Compound, Symmetry, experiment, Theory, Result
tetragonal Cs9Mn2Te4Cl5, "I4/mmm, no. 139", -, r²SCAN+rVV10, volume 43.5 Å³ per atom
trigonal YOsI, "P-3m1, no. 164", -, r²SCAN+rVV10, density 7.74 g/cm³; energy above competing phases 15 meV/atom; cohesive energy 5.70 eV/atom; states at Fermi level 0.40 per eV per atom
orthorhombic niobium monoboride (NbB), "Pnma, no. 62", NbB (Cmcm): volume = 11.39 Å³/atom (diffraction), DFT (r2SCAN), volume 11.4 Å³ per atom
orthorhombic Th3Ir3Pd2, "Cmcm, no. 63", -, DFT (r2SCAN), formation energy -0.99 eV per atom